Simulation summary

We ran rev-vdW-DF2 on a 2D sheet of PbO (ε = +2% along the shortest lattice translation, zero transverse strain) and found that its EA is 2.15 eV.
When B4 MgO (+1.6% axial strain in the [11-20] direction) is calculated with PBEsol, the average transverse strain is -1.088 %.
When ZrO2 (Pbcn, no. 60) is calculated with PBE (remark: without LO-TO splitting), the top zone-centre optical mode is 742 cm-1. In the lab, ZrO2 (monoclinic, P21/c) shows a highest zone-centre phonon of 753 cm⁻¹ (powder, Raman spectroscopy).
When Ba2BiTaO6 (Pmm2) (+4.5% biaxial strain in the (001) plane) is calculated with PBE, the distance from bismuth to the furthest atom in its first coordination sphere is 2.502 angstrom and the strain component in the direction normal to (001) is -8.331 %.
We ran r2SCAN on SnRb2BrClI4 (I4mm, no. 107) (fixed Cs2SnBrClI4 cell) and found that its electron effective mass is 0.35 m_0.
We ran LDA on a 2D sheet of GeSb2S4 (remark: doubtful: the gap is so narrow that the bands may be crossed or inverted) and found that its theoretical minimum direct band gap is 0.384 eV.
We ran LDA on Sr2ZrTiO6 (Fm-3m) and found that its heat of formation is -3.63 eV per atom.
We ran PBEsol on 2H-SiC (wurtzite starting geometry) and found that its theoretical minimum direct band gap is 3.848 eV. As measured, SiC (3C, F-43m) has a smallest direct gap of 5.8 eV (X5v-X1c critical point transition, assigned with band calculation, reflectivity).